Calculated properties

indium gallium telluride (In$_{2}$GaTe$_{3}$) (space group P$\bar{3}$m1), -1% (0001) biaxial strain / optB86b-vdW / calculated electronic band gap: 0.00 eV
francium cesium bromide (FrCs$_{3}$Br$_{4}$) (space group Cmmm) / DFT (r2SCAN) / a-axis lattice constant: 10.40 Å / lattice parameter b: 14.71 Å / lattice constant c: 5.201 Å / ρ: 3.926 g/cc / mean nearest-neighbour distance: 3.663 Å / shortest bond length from Fr to its first coordination sphere: 3.709 Å
TiVGe (space group I4/mmm) / DFT (PBEsol) / E$_{f}$: -0.63 eV/atom
Zr2AgAl3 (space group R-3m) / EAM (force field) / volume per atom: 18.6 Å3/atom
TaTi3C2N2 (space group P3m1) / MS0 (remark: doubtful: it includes the strain energy of another functional's geometry) / E$_{f}$: -0.91 eV/atom
intermetallic ZrZn$_{3}$ (space group P6$_{3}$/mmc) / DFT (PBEsol) / room-temperature resistivity: 32.7 μΩ-cm
InGa$_{3}$SbAs$_{3}$ (space group Amm2), pressure: 2 GPa / M06 / calculated lowest direct bandgap: 1.278 eV
zirconium tantalum silicide (ZrTaSi) (space group I4/mmm) / DFT (r2SCAN) (remark: without LO-TO splitting) / maximum zone-center phonon frequency (no LO-TO splitting): 352 1/cm
Ba2BiTaO6 (space group R-3), +1% biaxial strain in the (10-10) plane / hybrid DFT (HSE06) (remark: doubtful: the cells may differ in a second way, such as a distortion that only some of them made, so their differences needn't come from the stated change) / calculated lowest direct bandgap: 3.557 eV; vs experiment: Ba2BiTaO6 (R-3): band gap = 3.2 eV (film, 40 nm, optical absorption)
manganese platinum bismuth antimonide (Mn$_{4}$Pt$_{4}$BiSb$_{3}$) (space group P$\bar{4}$3m) / AM05 / DOS near E$_{F}$ (about ±0.4 eV): 0.302 states/eV per atom / spin polarization around the Fermi energy: 62.39 % / largest local spin magnetic moment μ$_{spin}$: 3.836 μB
molybdenum diarsenide (space group C2/m) / DFT (r2SCAN) / average of the 11 shortest interatomic distances from the Mo site: 2.802 Å
calcium silver antimonide (CaAgSb) (space group P6$_{3}$mc) / DFT-LDA / E$_{f}$: -0.76 eV/atom